First-principles data

| crystal | space group | system | theory | remark | result | lab value |
|---|---|---|---|---|---|---|
| HfZrN2Cl2 | - | sheet | HSEsol | - | calculated widest band gap in the vicinity of the Fermi level 3.139 eV; calculated HOMO-LUMO energy gap ΔEHL 3.139 eV | - |
| Y3SiF5 | P-62m | - | r2SCAN | doubtful | calculated widest band gap in the vicinity of the Fermi level 0.329 eV | - |
| rhombohedral ordered Sc0.5In0.5N | R-3m | point defect Sc_In^0, 28 atoms per supercell | PBE0 | - | calculated widest band gap in the vicinity of the Fermi level 3.607 eV; calculated HOMO-LUMO energy gap ΔEHL 3.607 eV | - |
| orthorhombic indium gallium zinc oxide | Imma | - | PBE | - | calculated widest band gap in the vicinity of the Fermi level 1.698 eV; calculated HOMO-LUMO energy gap ΔEHL 1.698 eV | InGaZnO4 (R-3m): band gap 3.27 eV (powder, optical gap) |